Calculated properties

Q: What does WC give for SnN3Cl (P21/m, no. 11)?
A: The effective mass of electrons is 0.65 mₑ.

Q: What does PET-OMAD-S (machine-learned potential) give for CdAlAsTe (R3m, no. 160) (remark: without LO-TO splitting)?
A: The highest phonon wavenumber at q = 0 (without LO–TO splitting) is 312 cm^-1.

Task: estimate the HSE06 result for Ti4BN3 (R-3m, no. 166) (remark: doubtful: it includes the strain energy of another functional's geometry).
Answer: formation energy per atom -1.53 eV/atom

Q: What does MS2 give for NaCO3 (R-3c)?
A: The formation energy per atom is -1.34 eV/atom.

Q: What does MACE-MPA-0 (machine-learned potential) give for Ca8N2P2TeSe (Amm2, no. 38) (remark: doubtful: the cell and its end members may not have kept one structure)?
A: The Ca4NPTe–Ca4NPSe mixing energy (Cmcm endmembers as reference) is 1.881 meV/atom.

Q: What does PBEsol give for RbScS2 (P63/mmc) (on the lattice of CsScS2)?
A: The computed min. direct gap is 2.238 eV.

Task: estimate the Hartree-Fock result for AgZn2GaSe4 (I-42m, no. 121) (remark: without LO-TO splitting).
Answer: highest phonon wavenumber at q = 0 (without LO–TO splitting) 252 cm^-1

Task: estimate the LDA result for Na3Ir3Se5S (Cm, no. 8) (remark: doubtful: it includes the strain energy of another functional's geometry).
Answer: NaIrS2–NaIrSe2 mixing energy (R-3m endmembers as reference) 5.229 meV/atom

Experiment gives BaPbO3 (C2/m) a volume of 15.47 Å³/atom (diffraction).
Task: estimate the PBE0 result for tetragonal BaPbO3 (I4/mcm).
Answer: volume 15.5 Å3/atom

Q: What does r2SCAN0 give for KAg2YCl6 (R-3, no. 148)?
A: The computed bandgap is 5.85 eV.

Task: estimate the r2SCAN+rVV10 result for Cd2Ni3Si (R-3m) (on the lattice of Mg2Ni3Si).
Answer: electronic density of states near the Fermi level (within about 0.2 eV) 0.376 states/eV per atom

Task: estimate the r2SCAN+D3(BJ) result for Sr2PtH4 (I4/mmm, no. 139) (ε_biax = -2% in the (001) plane).
Answer: elastic strain energy 3.773 meV/atom and average in-plane normal stress (+ tensile, − compressive) -2.169 GPa